DFT results

PBEsol predicts that Y2CoMnO6 (R-3, rhombohedral) has a ΔEf of -2.52 eV/atom.
r2SCAN predicts that scheelite-type HfGeO4 (-1.2% (110) biaxial strain) has a median photon energy of the optical transitions of 10.28 eV, an elastic strain energy of 3.872 meV atom⁻¹ and a mean in-plane normal stress in the tension-positive convention of -4.656 GPa.
r2SCAN gives Ag2InSeS2 (Cc) (+3% biaxial strain in the (001) plane) a maximum first-shell bond length around silver of 2.649 angstrom and an out-of-plane strain ε⊥ for the (001) orientation of -3.179 %.
PBEsol gives Nb5CN4 (R-3m, rhombohedral) a ΔEf of -1.11 eV/atom.
HSE06 predicts that La4IrRh3Au2 (Cm) (+2.25% uniaxial strain along [100]) has a computed band gap Eg of 0.00 eV.
SevenNet-l3i5 (machine-learned potential) gives Ba4Ta2O9 (P63/m, hexagonal) (uniaxial [1-100] strain of +2.4%) a volume of 18.5 Å³/atom. Experimentally, unstrained Ba4Ta2O9 (P63/m) has a volume of 17.83 Å³/atom (diffraction).
r2SCAN+rVV10 predicts that Hf2SnSe6 (C2/m, monoclinic) (constrained to the Hf2TiSe6 lattice) has a mean nearest-neighbour distance of 2.640 angstrom and an average Sn-site bond length (6 nearest neighbors) of 2.687 angstrom.
optPBE-vdW gives UMn2 (Fd-3m, cubic) (remark: doubtful: it includes the strain energy of another functional's geometry) a ΔEf of -0.05 eV/atom.
HSE06 gives SnPb2Si13 (P-42m, tetragonal) (+2.4% (001) biaxial strain) a computed minimum direct band gap of 0.447 eV.
LDA gives Fe2NiB2 (P4/mbm, tetragonal) (remark: doubtful; without LO-TO splitting) a highest-frequency Γ mode without LO–TO splitting of 768 cm^-1.
PBEsol predicts that K2SI3Br3 (Fmm2, orthorhombic) (+2.4% (001) biaxial strain) has a computed minimum direct band gap of 0.804 eV.
PBEsol predicts that NaAlTe2 (I-42d, tetragonal) has a lowest zone-center optical phonon frequency (negative if imaginary) of 33.13 cm^-1, a relative permittivity εr (electronic contribution, averaged over directions) of 5.955, a directionally averaged long-wavelength refractive index of 2.440 and a birefringence (ne − no) of -0.020.
vdW-DF-cx gives BaSiF (R-3m, rhombohedral) (remark: doubtful: it includes the strain energy of another functional's geometry) a ΔEf of -2.15 eV/atom.
PET-OMat-S (machine-learned potential) predicts that SiGe7N16 (R-3, rhombohedral) has a volume of 8.7 Å³/atom.
HISS+SOC gives Ta2V3W (R-3m) (-2% biaxial strain in the (11-20) plane) a computed band gap Eg of 0.00 eV.
HSE12s predicts that MgAu2SiS2Se2 (C2) (remark: doubtful: it relaxed to a cell whose proportions differ from the given one's by over 8%) has a computed minimum direct band gap of 3.311 eV and a hole effective mass (harmonic mean over directions) of 0.626 m_0.